First-principles data

formula; symmetry; system; theory; remark; result; experiment
RuCuBaYO5; P4mm; +1.6% biaxial strain in the (001) plane, other dimensions held; DFT-PBEsol; -; "mean distance to the closest neighbouring atom 2.116 angstrom; min. Y–1NN distance 2.359 angstrom; longest Y–X distance (X = first-shell neighbor) 2.500 angstrom"; -
pyrochlore lutetium dititanate; -; at 8 GPa; DFT-PBEsol; -; CBM effective mass 0.92 m₀; -
Pt2AlAuF12; P-1; -; PET-MAD-S 1.6 (machine-learned potential); -; ΔHf -1.95 eV/atom; -
spinel trisilicon tetranitride; -; -; HSE06@PBE; -; computed minimum vertical band gap 4.688 eV; band gap = 4.8 eV (c (cubic))
AuCo3In4; P3m1; -; MACE-MPA-0 (machine-learned potential); -; lowest optical-branch frequency at the BZ center (negative for an imaginary mode) 22.14 cm-1; -
Ga3InP2Sb2; R3m; -; DFT-r2SCAN; doubtful: it includes the strain energy of another functional's geometry; ΔHf -0.27 eV/atom; -
In5P3As2; Imm2; -; DFT-PBEsol; -; Debye characteristic temperature from elastic data 269.3 K; -
YGaAl2N4; P3m1; -3% uniaxial strain along [0001]; GW (G₀W₀@PBE); -; computed Eg 3.04 eV; -
B3P2As; I-4m2; -1% uniaxial strain along [100]; DFT-r2SCAN; -; "c-axis length 13.89 angstrom; ρ_calc 3.840 g/cc; mean distance to the closest neighbouring atom 1.979 angstrom; min. As–1NN distance 2.035 angstrom; longest As–X distance (X = first-shell neighbor) 2.043 angstrom; mean transverse strain ε_trans 0.112 %"; -
silicon dioxide; Ima2; +1.5% biaxial strain in the (001) plane; revPBE+D3; doubtful: it relaxed to a cell whose proportions differ from the given one's by over 8%; CBM effective mass 1.21 m₀; SiO2 (amorphous): electron mass = 0.5 m_e (film, tunnelling effective mass, thermally grown thin oxide, Fowler-Nordheim tunnelling)
SnZrPb2O6; Amm2; -; DFT-PBEsol; -; CBM effective mass 0.33 m₀; -
Tl2Ga2Se3Te; P3m1; -; PET-OMAD-S+D3(BJ) (machine-learned potential); -; average volume per atom 26.8 Å3/atom; -
ZnHgS2; P3m1; -; DFT-HSE06; -; computed Eg 1.37 eV; -
α-iron sesquioxide; -; +3% biaxial strain in the (0001) plane; DFT-r2SCAN; -; "ΔE vs. the undeformed cell 20.66 meV atom⁻¹; average in-plane stress (tensile positive) 11.04 GPa"; -
sodium lanthanum titanate; P4/mmm; +1.2% uniaxial strain along [010]; DFT-PBE; -; computed Eg 1.87 eV; -
Al6Cu5Rh; Pmmm; -; rev-vdW-DF2; doubtful; DOS near EF (about ±0.4 eV) 0.233 states/eV per atom; -
ZrHfS4; -; 2D form, +3% uniaxial strain in its plane, at right angles to a shortest lattice vector, other dimensions held; DFT-PBE; -; "direction-averaged hole mass mh (harmonic mean) 0.264 m₀; ΔE vs. the undeformed cell 7.859 meV atom⁻¹; 2D uniaxial stress σ (positive in tension) 2.167 N/m"; -
chalcopyrite copper gallium selenide; -; +3% biaxial strain in the (001) plane; r²SCAN+D3(BJ); -; average volume per atom 21.9 Å3/atom; unstrained CuGaSe2 (I-42d): volume = 21.76 Å³/atom (293 K, diffraction)
SnS2; Imma; -; PBE+D3(BJ); -; ΔHf -0.35 eV/atom; SnS2 (trigonal, P-3m1): formation enthalpy = -168 kJ/mol
SnCu2ZnO4; P4mm; at 1.5 GPa; rev-vdW-DF2; -; average volume per atom 13.2 Å3/atom; -
MgZnO2; C2/m; -; DFT-r2SCAN; doubtful; direction-averaged hole mass mh (harmonic mean) 1.054 m₀; -
Co4SiGe3; Cm; -; r²SCAN+rVV10; -; average volume per atom 12.6 Å3/atom; -
Mo2SeS3; -; sheet, +1.2% uniaxial strain along a shortest lattice vector; DFT (LDA); doubtful; direction-averaged hole mass mh (harmonic mean) 0.587 m₀; -
AlCoMnTa; F-43m; -; DFT-r2SCAN; -; computed Eg 0.40 eV; -
Mg3Zn2O5; R-3m; -2% uniaxial strain along [1-100]; DFT (LDA); -; computed Eg 2.51 eV; -
Mo2RuCuAl8; Pmm2; -; PET-OMAD-S (machine-learned potential); -; bulk modulus 110 GPa; -
AgMnPO4; P-1; -; DFT-r2SCAN; -; maximum site-projected spin moment 4.570 μB; -
CdGaInO4; R3m; on the lattice of InGaZnO4; DFT-PBE; -; "mean distance to the closest neighbouring atom 1.995 angstrom; average nearest-neighbor distance at the 4-coordinate Cd site 2.118 angstrom"; -
Be2Cd2S3Se; Pmm2; -; PET-MAD-S 1.6+D3(BJ) (machine-learned potential); without LO-TO splitting; top zone-centre optical mode 577 cm-1; -
InScO3; P2/m; -; SevenNet-0 (machine-learned potential); -; average volume per atom 12.3 Å3/atom; -
kesterite-type copper zinc tin sulfide; -; +1.6% uniaxial strain along [001], other dimensions held; DFT-PBE; -; "mean distance to the closest neighbouring atom 2.357 angstrom; min. Zn–1NN distance 2.381 angstrom; longest Zn–X distance (X = first-shell neighbor) 2.381 angstrom"; -
Ge2SSe; Pmn2_1; -; DFT-HSE06; -; computed minimum vertical band gap 1.704 eV; Ge2SSe (alloy, Pnma): smallest direct gap = 1.38 eV (polarised absorption and photoreflectance)